According to r²SCAN, La3Cu2Zn4 (C2/m, monoclinic) has a cell volume per atom of 21.9 Å³/atom.
According to HSE06, VRh (Pmma) has a calculated E_g of 0.00 eV.
At the SCAN level, BiMoN3 (Ama2, orthorhombic) (+2% uniaxial deformation along [100], cell otherwise fixed) shows a m_e* of 0.38 m_0.
At the AM05 level, RbCl2 (I4/mmm) (-1.5% biaxial strain in the (110) plane) shows a directionally averaged hole effective mass (harmonic mean) of 1.246 m_0, a strain energy E_s of 1.225 meV/atom and a ⟨σ_∥⟩ (tension positive) of -0.390 GPa.
According to MACE-MPA-0 (machine-learned potential), Pb4CdS3Se2 (I4/mmm, tetragonal) has an arithmetic mean of the Voigt and Reuss shear moduli of 19.25 GPa, a VRH Young's modulus of 48.63 GPa, an elastic stiffness c11 of 63.15 GPa, an elastic stiffness c12 of 33.24 GPa, an elastic stiffness c13 of 9.29 GPa and an elastic stiffness c33 of 78.59 GPa.
At the HSE06 level, SrO2 (Pnma, orthorhombic) (biaxially strained by +1% in the (010) plane) shows a calculated E_g of 4.42 eV.
According to PET-OMat-S (machine-learned potential), CdZr3C2 (P63/mmc, hexagonal) has a cell volume per atom of 16.7 Å³/atom.
At the TM level, AuAlO2 (Pna21, orthorhombic) shows a calculated E_g of 1.85 eV.
At the MACE-MPA-0 (machine-learned potential) level, Ba2PdS (R-3m) (remark: without LO-TO splitting) shows a highest-frequency Γ mode without LO–TO splitting of 137 1/cm.
At the r²SCAN level, RuNiAl2 (P4/mmm, tetragonal) shows a DOS near E_F (about ±0.2 eV) of 0.332 states/eV per atom and a Fermi velocity averaged over the Fermi surface of 5.497 10⁵ m/s.
At the GGA-PBEsol level, W4Fe5Ge (P4/mmm) shows a calculated E_g of 0.00 eV.
At the GGA-PBEsol level, scheelite-type YVO4 (I41/a) (at 6 GPa) shows a cell volume per atom of 11.2 Å³/atom. In the lab, YVO4 (I41/amd) at ambient pressure shows a volume of 13.28 Å³/atom (diffraction).
According to r²SCAN, SrMnSeO6 (P312, trigonal) has a transverse acoustic velocity v_T in polycrystalline form of 3.552 km s⁻¹ and a Debye temperature derived from elastic moduli of 507.9 K.
At the r²SCAN level, Cu2SiSe3 (P21/c, monoclinic) (+1.5% biaxial (001) strain at constant perpendicular cell length) shows a directionally averaged hole effective mass (harmonic mean) of 1.261 m_0.
At the PBEsol+DMFT level, ZrTa2Fe3 (P4/mmm, tetragonal) (biaxially strained by +2.4% in the (001) plane) shows a maximum long-time d-shell magnetic moment in the paramagnetic phase of 0.738 Bohr magnetons, a highest instantaneous on-site magnetic moment of the d electrons of 1.830 Bohr magnetons and a quasi-particle mass in units of the bare band mass of 1.909.
At the PET-OMAD-S (machine-learned potential) level, Ti3VN4 (Cmmm, orthorhombic) (biaxially strained by -2.25% in the (001) plane) shows a cell volume per atom of 8.8 Å³/atom.